At the HISS level, CuMnNi2 (C2/c, No. 15) (remark: not the ground state; doubtful: the cell and its end members may not have kept one structure) shows a mixing energy relative to NiCu and NiMn in the Pmmn structure of -1012 meV atom⁻¹.
According to MACE-MPA-0 (machine-learned potential), AlZnTi2 (I4/mmm, No. 139) has a cell volume per atom of 15.8 Å3/atom.
At the PBEsol level, Al2ZnSe4 (P-42m, No. 111) (uniaxially strained by +1.5% along [110], zero transverse strain) shows a calculated minimum direct band gap of 1.942 eV. Experiment gives unstrained Al2ZnSe4 (I-4) a band gap of 3.52 eV (13 K, optical energy gap).
At the PBEsol level, SnCoCu2S4 (I-42m, No. 121) (remark: not the ground state) shows a cell volume per atom of 18.6 Å3/atom. Measurements on it find a volume of 19.63 Å³/atom (diffraction).
According to SevenNet-l3i5 (machine-learned potential), Be3CdS2Se2 (R3m) has a formation energy per atom of -0.77 eV atom⁻¹.
According to PBEsol, AlTaO4 (C2/m) (on the lattice of GaTaO4) has a lowest optical-branch frequency at the BZ center (negative for an imaginary mode) of 94.44 cm-1, an ε_∞ (isotropic average) of 3.916 and a directionally averaged long-wavelength refractive index of 1.979.
At the r2SCAN level, BiYSr2O6 (C2/m, No. 12) shows a static relative permittivity of 23.1.
At the HSE06 level, ZrSc2CdO (P4/mmm, No. 123) (cell parameters taken from MgSc2ZrO) shows a DOS within ~0.2 eV of E_F of 0.481 states/eV per atom.
According to PBEsol, SnAu2BaTe2Se2 (C2, No. 5) (remark: doubtful: it relaxed to a cell whose proportions differ from the given one's by over 8%) has an arithmetic mean of the Voigt and Reuss shear moduli of 10.33 GPa, a modulus of elasticity (Hill average) of 27.49 GPa, a Voigt-Reuss-Hill Poisson ratio ν_VRH of 0.330, a longitudinal acoustic velocity (polycrystalline average) of 2.372 km/s and an aggregate shear-wave velocity V_S of 1.194 km/s.
At the Stillinger-Weber (force field) level, Zn2CdSeTe2 (P2, No. 3) (remark: doubtful: it relaxed to a cell whose proportions differ from the given one's by over 8%) shows a cell volume per atom of 26.5 Å3/atom.
According to PBEsol, GaNb2 (I4/mmm, No. 139) has a lowest optical-branch frequency at the BZ center (negative for an imaginary mode) of 183.2 cm-1.
According to r2SCAN, HgCdSeTe (Pm, No. 6) (+0.8% axial strain in the [001] direction) (remark: without LO-TO splitting) has a highest optical phonon frequency at Γ of 169 cm-1.
According to mBEEF, Fr5HCl4 (I4/m, No. 87) (remark: doubtful) has a reciprocal of the direction-averaged inverse hole effective mass of 2.875 m_0.
At the N12-SX level, NiFeHfSi2 (I-4m2, No. 119) (-2.4% axial strain in the [001] direction) shows a calculated bandgap energy of 0.00 eV.
At the DD-RSH-CAM level, SrPb2SnTe4 (P4/mmm) shows a calculated bandgap energy of 0.80 eV.
At the r2SCAN level, Sc6Y2C (Fm-3m, No. 225) (remark: doubtful) shows a bulk resistivity at room temperature of 129.0 uOhm cm.
At the PET-OMAD-S (machine-learned potential) level, CuPd2Ca2 (Immm, No. 71) shows a formation energy per atom of -0.54 eV atom⁻¹.
According to r2SCAN, TaZrCo4Si4 (Cmmm, No. 65) (+1.6% biaxial strain parallel to (001)) has a DOS within ~0.2 eV of E_F of 0.419 states/eV per atom, an energy relative to the unstrained structure of 9.327 meV atom⁻¹ and an average in-plane stress (tensile positive) of 7.071 GPa.
According to PET-OMat-S+D3(BJ) (machine-learned potential), Ga3CuAs2Te2 (P-4m2, No. 115) (+0.5% biaxial strain parallel to (110)) has a lowest optical-branch frequency at the BZ center (negative for an imaginary mode) of 48.65 cm-1.
At the PBEsol level, Ca2C4N4SeS3 (P1, No. 1) shows a formation energy per atom of -0.37 eV atom⁻¹.
At the PET-OMat-S (machine-learned potential) level, ZnSiAs2 (R3m, No. 160) shows a cell volume per atom of 22.6 Å3/atom.
At the SCAN level, RhPtMnHf (F-43m, No. 216) (remark: doubtful: it includes the strain energy of another functional's geometry) shows a formation energy per atom of -0.94 eV atom⁻¹.
According to r2SCAN, Ba2La4S7O (R3m) has a cell volume per atom of 31.4 Å3/atom.
According to PET-OMAD-S (machine-learned potential), LaYSc2Au4Al4 (C2/m) has a cell volume per atom of 20.1 Å3/atom.
According to PET-OMat-S (machine-learned potential), CaBa2S3 (P-3m1, No. 164) has a formation energy per atom of -2.07 eV atom⁻¹.
According to LDA, 2H-WSe2 (P63/mmc) (+3% shear strain between [11-20] and [0001]) has a lowest optical-branch frequency at the BZ center (negative for an imaginary mode) of 27.75 cm-1.
According to LDA, GaCd2CuSe4 (I-4, No. 82) (-3.6% biaxial strain parallel to (110)) has a cell volume per atom of 23.2 Å3/atom.
At the OFR2 level, HfSiC2 (P3m1, No. 156) (+0.5% axial strain in the [0001] direction) shows a calculated bandgap energy of 1.21 eV.
At the r2SCAN level, Cu2Be2Ca3As4 (P-3m1, No. 164) shows a DOS within ~0.4 eV of E_F of 0.117 states/eV per atom.
At the LDA level, Rh4Cu3Ge2 (P-3m1, No. 164) shows a DOS within ~0.2 eV of E_F of 0.702 states/eV per atom.
According to rev-vdW-DF2, GaS (R-3m) (-1.5% uniaxial strain along [0001]) has an energy relative to the unstrained structure of 0.843 meV atom⁻¹ and a tension-positive uniaxial stress of -0.628 GPa.
According to HISS, CuIr2W (I4/mmm, No. 139) has a lowest optical-branch frequency at the BZ center (negative for an imaginary mode) of 132.9 cm-1.